Calculated properties

Within DFT-PBE, ordered Sn0.4Si0.1Ge0.5 (space group Imm2, no. 44) (-1.5% strain applied along the [010] axis) is found to have a mean atomic volume of 28.2 Å3/atom.
MoReO5 (space group Cc, no. 9) (under biaxial strain of -2% in the (100) plane) was studied in MACE-MPA-0 (machine-learned potential), where its mean atomic volume equals 11.8 Å3/atom.
MnCs2S2 (space group Ibam, no. 72) (-0.75% strain applied along the [001] axis) was studied in PET-OMat-S+D3(BJ) (machine-learned potential), where its mean atomic volume equals 32.2 Å3/atom. Experimentally, unstrained MnCs2S2 (Ibam) has a volume of 33.54 Å³/atom (diffraction).
Mn3SSe2 (space group C2/m, no. 12) (under biaxial strain of +4.5% in the (010) plane) was studied in MACE-MPA-0 (machine-learned potential), where its mean atomic volume equals 20.2 Å3/atom.
Within DFT-PBE, AlGa2N3 (space group P63mc, no. 186) is found to have a mean atomic volume of 11.4 Å3/atom.
Within r2SCAN+rVV10, rock-salt HfN (space group Fm-3m) is found to have a mean atomic volume of 11.5 Å3/atom. Experimentally, it has a volume of 11.53 Å³/atom (diffraction).
FeCuBaYO5 (space group P4mm, no. 99) (under biaxial strain of -1% in the (001) plane) was studied in PET-OMat-S (machine-learned potential), where its mean atomic volume equals 13.4 Å3/atom.
Within PET-OMat-S+D3(BJ) (machine-learned potential), Sb2Te3 (space group R-3m, no. 166) (+3% strain applied along the [11-20] axis) is found to have a mean atomic volume of 32.0 Å3/atom. Measurements on unstrained Sb2Te3 (R-3m) find a volume of 31.24 Å³/atom (diffraction).